compound	space group	functional	remark	result	measured
Cs2Hg3S4	Ibam	r2SCANh	-	volume 30 Å3/atom	volume = 29.19 Å³/atom (293 K, diffraction)
monoclinic WO3	P21/c	rVV10	it relaxed far from the starting structure	a-axis lattice constant 7.416 Å; lattice parameter b 7.553 Å; unit-cell parameter c 10.584 Å; β 133.16 deg	a = 7.297, b = 7.528, c = 7.68 Å (monoclinic, powder, P21/n setting, XRD Rietveld refinement, on the paper's own axes)
rock-salt EuTe	Fm-3m	B3LYP	-	elastic tensor component C33 74.6 GPa; elastic tensor component C44 16.8 GPa; elastic tensor component C66 16.8 GPa	C44 = 16.3 GPa (single crystal, 77.6 K, ultrasonic velocities)
NaCl-type cerium monosulfide	-	vdW-DF3-opt2	-	volume 23 Å3/atom	volume = 24.11 Å³/atom (diffraction)